Calculated properties

Within DFT (LDA), Sc2InAlN4 (space group Pmmm) (at 20 GPa) is found to have a computed band gap of 0.64 eV.
ScCu₂GaO₄ (space group No. 164) was studied in MACE-MPA-0 (machine-learned potential), where its min. optical phonon freq. at Γ (imag. as negative) equals 51.14 cm⁻¹.
TiW₃ (space group No. 12) (-1% uniaxial strain along [010]) was studied in PET-OMat-S (machine-learned potential), where its mean atomic volume equals 16.1 Å3/atom.
TaNbO5 (space group I4mm) was studied in MACE-MPA-0 (machine-learned potential), where its mean atomic volume equals 19.4 Å3/atom.
CoNi4Si10 (space group C2/m) was studied in DFT (PBE), where its a-axis length equals 12.69 Å, its length of lattice vector b equals 3.833 Å, its unit cell dimension c equals 9.382 Å, its D_calc equals 4.809 g/cm³, its mean nearest-neighbour distance equals 2.330 Å and its β (conventional cell) equals 119.6 deg.
Within SevenNet-l3i5 (machine-learned potential), CdZnSnGeO₆ (space group No. 146) is found to have a K0 of 143 GPa.
Within PET-OMat-S (machine-learned potential), NbRuRhCo (space group No. 47) is found to have a Voigt–Reuss–Hill shear modulus of 124.0 GPa, a polycrystalline Young's modulus (Hill) of 315.9 GPa, a ν (Hill average) of 0.274, an isotropic aggregate VP of 6.137 km s⁻¹, a vt (polycrystal) of 3.424 km s⁻¹ and a θD from elastic constants of 471.3 K.
Within DFT (PBE), In2GaScN4 (space group Cm) is found to have a mean atomic volume of 14.6 Å3/atom.
When La2CuO4 (Cmce) is measured, the volume is 13.58 Å³/atom (diffraction). T′-lanthanum copper oxide was studied in WC, where its mean atomic volume equals 14.1 Å3/atom.
Within DFT (LDA), CrGa₄ (space group No. 229) is found to have a DOS within ~0.4 eV of EF of 0.146 states/eV per atom.
Within DFT (r2SCAN), Hf₂MoNb₂N₅ (space group No. 107) (remark: doubtful: it includes the strain energy of another functional's geometry) is found to have a ΔHf of -1.29 eV per atom.
Ga3AlAs4 (space group I-42m) (+1% uniaxial strain along [100]) was studied in DFT (PBEsol), where its min. optical phonon freq. at Γ (imag. as negative) equals 75.04 cm⁻¹.